First-principles data

Q: What does PET-OMAD-S (machine-learned potential) give for ordered Ti0.5Zr0.5N (space group P-6m2, no. 187)?
A: The volume is 10.5 Å³/atom.

Task: estimate the PBEsol result for VCo3 (space group I4/mmm).
Answer: volume 10.6 Å³/atom
As measured, VCo3 (P6/mmm) has a volume of 11.21 Å³/atom (diffraction).

Q: What does WC give for GaAlPAs (space group R3m, no. 160) ((1,1) superlattice)?
A: The volume is 21.9 Å³/atom.

Task: estimate the PET-OMAD-S (machine-learned potential) result for NbZrN2 (space group P4/mmm, no. 123).
Answer: volume 11.1 Å³/atom

Task: estimate the PW91 result for AgAlSeS (space group I212121) (1 + 1 superlattice).
Answer: volume 23.7 Å³/atom

Q: What does SevenNet-l3i5 (machine-learned potential) give for Ca2ScReO6 (space group Fm-3m)?
A: The volume is 12.8 Å³/atom.

Q: What does EAM (force field) give for Ni2PtPdCo2 (space group P3m1, no. 156) ((2,2) superlattice)?
A: The volume is 12.4 Å³/atom.

Q: What does PBE give for SnCu2Mg (space group P6_3/mmc, no. 194)?
A: The volume is 17.0 Å³/atom.

Task: estimate the EAM (force field) result for PtAg (space group Pmmn, no. 59) ((2,2) superlattice) (remark: doubtful: it relaxed to a cell whose proportions differ from the given one's by over 8%).
Answer: volume 15.6 Å³/atom

Q: What does PET-MAD-S 1.6 (machine-learned potential) give for ordered Mo0.5W0.5B4 (space group Pmmn, no. 59) ((2,2) superlattice)?
A: The volume is 8.4 Å³/atom.

Q: What does PBEsol give for GaSrSi (space group Pmma, no. 51) ((1,1) superlattice)?
A: The volume is 23.3 Å³/atom.

Task: estimate the PET-OMAD-S (machine-learned potential) result for PtPdSi2 (space group Pmc21).
Answer: volume 14.7 Å³/atom